Computed values

| formula | space group | method | volume [Å³ per atom] | experiment |
|---|---|---|---|---|
| Cu2La | No. 191 | r2SCAN | 21 | volume 20.81 Å³/atom (diffraction) |